Calculated properties

Formula & Space group & Case & Method & Remark & Result & observed \\
\hline
(001) NdPdSn surface & Pnma & outermost layer Nd, subsurface PdSn & r2SCAN & - & surface energy 1.36 J/m2 & - \\
AgCdInS3 & Cm & (010) surface, ending in AgCdInS3 over AgCdInS3 & r²SCAN+rVV10 & - & outer atoms move out from slab middle (Ag) -0.60 Å; outer atoms move out from slab middle (Cd) -0.48 Å; outer atoms move out from slab middle (In) -0.49 Å & - \\
(110) InGaSb$_2$ surface & I-42d & outermost layer Sb, subsurface InGa, from the bulk band edges & r²SCAN+rVV10 & - & electron affinity 4.40 eV & - \\
brannerite-type magnesium metavanadate & C2/m & - & r2SCAN & - & volume 11.2 Å³/atom & volume = 11.28 Å³/atom (diffraction) \\
Ca$_3$BN$_3$ & P4/mmm & calcium-site lithium ($\mathrm{Li_{Ca}}$), 2h site at (0.5, 0.5, 0.28) & r²SCAN with HSE06 band edges & further charges may be stable & unpaired electrons (charge 0) 1; unpaired electrons (charge -1) 0.00 & - \\
Bi2Te2O7 & C2/m & (11-1) surface, ending in BiO2 over Te & r2SCAN & - & surface energy 0.15 J/m2 & - \\
spinel Y$_2$MgS$_4$ & - & yttrium-site holmium ($\mathrm{Ho_{Y}}$) & HSE06 & 4f levels left out & transition level above valence band (+2/0) 0.01 eV; transition level below conduction band (+2/0) 2.78 eV & - \\
(001) C$_{20}$H$_{28}$N$_4$NiO$_{14}$ surface & P-1 & outermost layer H, subsurface H (out of CHO), HN (out of H$_2$N), H (out of H$_2$N), C, CO (out of CHO), H, H and C, from the bulk band edges & HSE06 & - & electron affinity 1.11 eV & - \\